Computed values

1. Y5AuIn4 (space group P4/mmm, No. 123): GGA-PBEsol mean density of states in a window of roughly ±0.2 eV centred on E_F 0.671 states/eV per atom
2. FeNi5 (space group P-62m, No. 189): DFT-LDA mean density of states in a window of roughly ±0.2 eV centred on E_F 1.057 states/eV per atom, spin polarization near E_F -68.15 %, largest atomic spin magnetic moment 2.596 Bohr magnetons
3. SrIr2Si2 (space group I4/mmm), -1.5% uniaxial strain along [100]: vdW-DF-C09 mean density of states in a window of roughly ±0.2 eV centred on E_F 0.283 states/eV per atom, energy relative to the unstrained structure 2.848 meV/atom, σ_uniaxial (tensile > 0) -3.324 GPa
4. Gd2B3C2 (space group Cmmm, No. 65): GGA-PBEsol mean density of states in a window of roughly ±0.2 eV centred on E_F 0.325 states/eV per atom, spin polarization near E_F -5.77 %, largest atomic spin magnetic moment 6.925 Bohr magnetons
5. MnFe5PtNi (space group Amm2, No. 38): WC mean density of states in a window of roughly ±0.2 eV centred on E_F 1.046 states/eV per atom, spin polarization near E_F -25.69 %, largest atomic spin magnetic moment 2.967 Bohr magnetons
6. Ca2In (space group P-62m, No. 189): GGA-PBEsol (remark: doubtful) mean density of states in a window of roughly ±0.2 eV centred on E_F 0.592 states/eV per atom
7. BaSbO3 (space group Pm-3m, No. 221), at 2 GPa: HSE mean density of states in a window of roughly ±0.2 eV centred on E_F 0.115 states/eV per atom
8. VAsSiO (space group Pmma): SOGGA11 mean density of states in a window of roughly ±0.2 eV centred on E_F 0.562 states/eV per atom, spin polarization near E_F 20.45 %, largest atomic spin magnetic moment 1.250 Bohr magnetons
9. Re2MoTe6 (space group C2/m, No. 12), at 6 GPa: r2SCAN+rVV10 mean density of states in a window of roughly ±0.2 eV centred on E_F 0.458 states/eV per atom
10. Ta5W2 (space group C2/m, No. 12), -1.5% (001) biaxial strain: SG4 mean density of states in a window of roughly ±0.2 eV centred on E_F 0.906 states/eV per atom
11. Ti4Mo3 (space group Cm, No. 8): HSE12 mean density of states in a window of roughly ±0.2 eV centred on E_F 0.674 states/eV per atom
12. L21 MnPd2In: r²SCAN mean density of states in a window of roughly ±0.2 eV centred on E_F 0.407 states/eV per atom, average Fermi velocity 8.612 10⁵ m/s, spin polarization near E_F -17.06 %, largest atomic spin magnetic moment 4.304 Bohr magnetons, orbital contribution to the magnetic moment of the most magnetic element 0.007 Bohr magnetons; vs experiment: ordered moment = 4.3 μB (powder, for Mn, neutron diffraction)
13. ZrGe2SSe5 (space group Cm, No. 8): DFT-LDA mean density of states in a window of roughly ±0.2 eV centred on E_F 0.230 states/eV per atom
14. LaY2RhPd2Al3 (space group Amm2, No. 38), uniaxially strained by +3% along [001]: r²SCAN mean density of states in a window of roughly ±0.2 eV centred on E_F 0.642 states/eV per atom
15. CaAu2Sn7 (space group I4/mmm, No. 139), ε = +2.25% along [001], all other strain components zero: r2SCAN+SOC mean density of states in a window of roughly ±0.2 eV centred on E_F 0.414 states/eV per atom
16. MnIr3Al2 (space group P-3m1, No. 164), at 20 GPa: GGA-PBEsol mean density of states in a window of roughly ±0.2 eV centred on E_F 0.324 states/eV per atom, spin polarization near E_F 97.58 %, largest atomic spin magnetic moment 3.276 Bohr magnetons, magnetocrystalline anisotropy energy (positive for an easy axis) 0.169 meV/atom, volumetric magnetocrystalline anisotropy K_mc (positive for easy axis, negative for easy plane) 2.156 MJ/m³, orbital contribution to the magnetic moment of the most magnetic element 0.078 Bohr magnetons
17. ZrNiSi (space group P-62m), on the lattice of ZrRuSi: HISS+SOC mean density of states in a window of roughly ±0.2 eV centred on E_F 0.185 states/eV per atom
18. 2H-niobium disulphide: LDA (VWN) mean density of states in a window of roughly ±0.2 eV centred on E_F 0.923 states/eV per atom
19. ScPd2Pb (space group Fm-3m): HSE mean density of states in a window of roughly ±0.2 eV centred on E_F 0.354 states/eV per atom, average Fermi velocity 7.310 10⁵ m/s
20. Sc2BiS (space group R-3m, No. 166): WC mean density of states in a window of roughly ±0.2 eV centred on E_F 0.541 states/eV per atom, average Fermi velocity 4.260 10⁵ m/s
21. TiVAl (space group I4mm, No. 107): TM mean density of states in a window of roughly ±0.2 eV centred on E_F 1.034 states/eV per atom, average Fermi velocity 2.181 10⁵ m/s, spin polarization near E_F 15.71 %, largest atomic spin magnetic moment 0.890 Bohr magnetons
22. LaPtPb2Si (space group I4mm, No. 107), uniaxially strained by +2.4% along [110]: HSE mean density of states in a window of roughly ±0.2 eV centred on E_F 0.262 states/eV per atom
23. TlMnOSe (space group P4/nmm, No. 129): r²SCAN mean density of states in a window of roughly ±0.2 eV centred on E_F 0.474 states/eV per atom, spin polarization near E_F 81.57 %, largest atomic spin magnetic moment 4.098 Bohr magnetons
24. SiTe3 (space group P4/mmm, No. 123): r²SCAN (remark: doubtful) mean density of states in a window of roughly ±0.2 eV centred on E_F 0.449 states/eV per atom, average Fermi velocity 9.829 10⁵ m/s
25. NbW2S3Se3 (space group P3m1, No. 156): HSE06+D3(BJ) mean density of states in a window of roughly ±0.2 eV centred on E_F 0.204 states/eV per atom
26. RuCoAg2Al6 (space group P3m1, No. 156): r²SCAN mean density of states in a window of roughly ±0.2 eV centred on E_F 0.337 states/eV per atom
27. Ta2NbSiC4 (space group P3m1, No. 156): TM mean density of states in a window of roughly ±0.2 eV centred on E_F 0.355 states/eV per atom
28. ordered Fe2CoSi0.5Ge0.5 (space group P-4m2, No. 115): optPBE-vdW mean density of states in a window of roughly ±0.2 eV centred on E_F 0.423 states/eV per atom, spin polarization near E_F 43.35 %, largest atomic spin magnetic moment 2.649 Bohr magnetons
29. Hf2CoCu3Al2 (space group P3m1, No. 156): HSE mean density of states in a window of roughly ±0.2 eV centred on E_F 0.406 states/eV per atom
30. NbRu2Fe (space group P4/mmm): PBEsol+SOC mean density of states in a window of roughly ±0.2 eV centred on E_F 0.805 states/eV per atom, largest atomic spin magnetic moment 3.025 Bohr magnetons, magnitude of the largest atomic orbital magnetic moment 0.068 Bohr magnetons
31. CoAu3Sn4 (space group P-3m1, No. 164): MVS mean density of states in a window of roughly ±0.2 eV centred on E_F 0.380 states/eV per atom
32. RhRu7 (space group Fm-3m, No. 225): GGA-PBEsol mean density of states in a window of roughly ±0.2 eV centred on E_F 0.973 states/eV per atom